| Formula | Space group | System | Theory | Remark | Result | measured |
|---|---|---|---|---|---|---|
| YSc4In2N7 | Cm | +2.4% uniaxial strain along [010] | DFT (PBEsol) | - | electron band mass 0.38 m0 | - |
| ordered Ga0.25Al0.75S | I-42m | external pressure of 7.5 GPa | DFT (PBEsol) | - | electronic density of states near the Fermi level (within about 0.2 eV) 0.095 states/eV per atom | - |
| HfSnS2Se2 | - | sheet, +6% biaxial strain in its plane | HSE06 hybrid DFT | - | electron affinity (EA) 6.34 eV | - |
| beta-Sn | I41/amd | - | TPSS | - | electronic density of states near the Fermi level (within about 0.2 eV) 0.481 states/eV per atom; average Fermi velocity 12.74 10⁵ m/s | - |
| Bi2MnTe4 | R-3m | +4.5% strain along [11-20], no Poisson relaxation | DFT-LDA | not the ground state | maximum local spin moment 4.629 μ_B | unstrained Bi2MnTe4 (R-3m): ordered moment 4.04 μB (for Mn, 10 K, neutron powder diffraction) |
| Li2MoCo3O8 | Cc | - | PBE+U | - | magnetic moment per atom 0.07 Bohr magnetons per atom | - |
| InLaNi5 | P63/mmc | - | DFT (PBE) | - | maximum local spin moment 0.240 μ_B | - |
| Al2GdMg | Pnma | - | PBE+U | - | cell volume per atom 22.0 Å³ per atom | - |
| HfNb2CN2 | P3m1 | +3% biaxial strain in the (0001) plane, other dimensions held | DFT-LDA | - | mean nearest-neighbour (NN) spacing 2.241 Å; shortest center-to-vertex distance in the C coordination polyhedron 2.248 Å; longest C bond length in the first coordination shell 2.279 Å | - |
| potassium tetrachloropalladate (K2PdCl4) | P4/mmm | biaxial ε∥ = -0.75%, (001) plane | rev-vdW-DF2 | - | total energy per atom referenced to zero strain 0.187 meV/atom; average in-plane stress (tensile positive) -0.287 GPa | - |
| Ba2O6TiZr | Fm-3m | biaxial ε∥ = +1%, (001) plane | r2SCAN meta-GGA | without LO-TO splitting | highest Γ-point phonon frequency 766 cm^-1 | - |
| ordered Ga0.75Al0.25N | Cm | Cm-ordered, unlike-pair fraction 42% | PET-MAD-S 1.6 (machine-learned potential) | - | formation enthalpy -0.92 eV per atom | - |
| Al4CoCu2Pt | Cmmm | biaxial ε∥ = -1%, (100) plane | MACE-MPA-0 (machine-learned potential) | doubtful: it relaxed to a cell whose proportions differ from the given one's by over 8% | cell volume per atom 13.0 Å³ per atom | - |
| ordered Ga0.5Al0.5N | P3m1 | uniaxial strain ε = -1.5% along [11-20] | DFT-LDA | - | cell volume per atom 10.6 Å³ per atom | - |
| ordered Hf0.75Zr0.25O2 | Pmm2 | +3% strain along [010], no Poisson relaxation | DFT (PBE) | doubtful | total energy per atom referenced to zero strain 10.18 meV/atom | - |
| LiPtCrF6 | P-31c | - | PBE+U | - | magnetic moment per atom 0.11 Bohr magnetons per atom | - |